Calculated properties

* PbCdSeTe (112̄0) in R3m, rhombohedral, 6.4 Å film: r²SCAN γ_surf 0.24 J/m^2
* Ni₂GeSi in Pmn2₁, orthorhombic: PBEsol density of states N(E) averaged over approximately EF ± 0.2 eV 0.260 states/eV per atom
* Pt₂Se₃Te in P3m1, trigonal, nanosheet, 3 layers: PBE density of states N(E) averaged over approximately EF ± 0.2 eV 0.259 states/eV per atom
* LaPt₅ in P6/mmm, hexagonal: PBEsol density of states N(E) averaged over approximately EF ± 0.4 eV 0.642 states/eV per atom
* Hf₂ZrS₅Te, nanosheet: PBE valence band maximum below the vacuum level 5.16 eV
* B2 HfCo in Pm3̄m, cubic: PBE ΔEf -0.40 eV atom⁻¹; vs experiment: formation enthalpy = -95 kJ/mol (experimental value quoted from Guo and Kleppa)
* Sc₃InN₄ in R3̄m, rhombohedral: PBEsol volume per atom 11.5 A^3/atom
* CuAg3 in Pm-3m: r2SCAN+D3(BJ)-ATM computed band gap Eg 0.00 eV
* GeSi2 in C2/m, (100) surface, 11.8 Å film, hydrogen-capped: HSE06@PBE computed band gap Eg 1.58 eV
* HfZrN2 in P-6m2: MACE-MPA-0 (machine-learned potential) ΔEf -1.75 eV atom⁻¹
* TaNi₂ (001) in I4/mmm, tetragonal, 7.8 Å film: PBEsol γ_surf 2.77 J/m^2
* 1T-chromium ditelluride, Br replacing Te, 1 in 18: rev-vdW-DF2 a 3.795 Å, unit cell dimension c 6.076 Å, doped-site bond distance d_avg, averaged over the 3 nearest neighbours 2.606 Å, relative change in mean atomic volume 0.182 %
* Si3GeO8 in C2, neutral Ge-on-Si antisite (site 2 of 2), 24-atom cell, from the pure elements: LAK (remark: doubtful: it includes the strain energy of another functional's geometry) energy of formation 3.71 eV
* TiAu₄ (001) in I4/m, tetragonal, 7.9 Å film: EAM (force field) γ_surf 1.06 J/m^2
* WMoSi4 in C2/m: PET-MAD-S 1.6 (machine-learned potential) (remark: without LO-TO splitting) top zone-centre optical mode 442 cm^-1
* molybdenum sulfide selenide in C2/m, monoclinic, nanosheet, 1 layer: HSE06@PBE computed band gap Eg 2.19 eV; vs experiment: MoSeS (P3m1): band gap = 1.96 eV (film, 1 layer, 13 K, scanning tunnelling spectroscopy)
* BaScGa₈ in C2/m, monoclinic: MACE-MPA-0 (machine-learned potential) ΔEf -0.34 eV atom⁻¹
* PbSiGe2 in Pmn21, (100) surface, 6.3 Å film: LDA (remark: doubtful: it includes the strain energy of another functional's geometry) γ_surf 0.72 J/m^2
* PbSb₂Te₄ in R3̄m, rhombohedral, Cl replacing Te (3-fold site), 1 in 16: r2SCAN+rVV10 computed widest DOS gap near the Fermi level EF 0.519 eV, computed energy separation between the highest filled and lowest empty states 0.000 eV
* B1 potassium fluoride: r²SCAN volume per atom 18.8 A^3/atom; vs experiment: volume = 19.11 Å³/atom (diffraction)
* Sc₂Al₃Ga in R3̄m, rhombohedral: PBEsol density ρ 3.814 g/cc, ⟨dNN⟩ 2.794 Å, a 5.296 Å, unit cell dimension c 12.94 Å, average distance from Al to its 6 nearest neighbors 2.646 Å, average distance from Ga to its 6 nearest neighbors 2.643 Å
* Nb₅C₂N₃ in Cm, monoclinic, Ti replacing Nb (site 3 of 5), 1 in 15: SevenNet-0 (machine-learned potential) substitutional energy -0.98 eV
* Y2Ru2O7 in Fd-3m: LDA a 9.982 Å; vs experiment: a = 10.143 Å (pyrochlore, neutron powder diffraction)
* MoSeTe in P6₃mc, hexagonal, nanosheet, 1 layer: rev-vdW-DF2 cleavage energy 0.40 J/m^2
* BaAlSiH in P3m1, Ti substituting for Al, under +0.5% of biaxial strain in the (0001) plane (on the ordered crystal's own axes), 1 in 9: WC (remark: doubtful: it includes the strain energy of another functional's geometry) substitutional energy 1.16 eV
* NbVO₅ (010) in Cm, monoclinic, 9.3 Å film: LDA (remark: doubtful: it includes the strain energy of another functional's geometry) γ_surf 0.87 J/m^2
* In6P3Sb2As in Cm: PBEsol computed band gap Eg 0.00 eV
* iron, slab model of the (0001) surface, about 10 Å thick: PBEsol (remark: doubtful) a 2.427 Å, ⟨dNN⟩ 2.336 Å, distance between the outermost atomic planes 7.579 Å
* NbTiAl10 in P312, Zn substituting for Al (site 2 of 5), 1 in 30: PBEsol density of states N(E) averaged over approximately EF ± 0.4 eV 0.630 states/eV per atom
* strontium hydride in Fm3̄m, cubic: PET-OMAD-S (machine-learned potential) volume per atom 16.1 A^3/atom; vs experiment: SrH2 (Pnma): volume = 14.93 Å³/atom (293 K, diffraction)
* cubic mercury telluride in F4̄3m, cubic: PBE+D4 (remark: doubtful) G_Hill 9.73 GPa, Young's modulus (Voigt–Reuss–Hill average) 26.99 GPa, elastic stiffness constant C11 46.56 GPa, elastic stiffness constant C12 36.64 GPa, elastic stiffness constant C44 15.23 GPa, VRH Poisson's ratio 0.387; vs experiment: shear modulus = 14.7 GPa, Young's modulus = 39.4 GPa (290 K, Hill average from single-crystal stiffnesses), C11 = 53.86 GPa (single crystal, 290 K, ultrasonic), C12 = 38.1 GPa (zincblende, 290 K), C44 = 21.1 GPa (single crystal), Poisson's ratio = 0.344 (isotropic average of measured elastic constants)
* 2H-tungsten ditelluride in P6₃/mmc, hexagonal, neutral vacant Te site, under +2.4% of biaxial strain in the (0001) plane, 24-atom cell, W-rich: PBE (remark: doubtful: it includes the strain energy of another functional's geometry) energy of formation 2.93 eV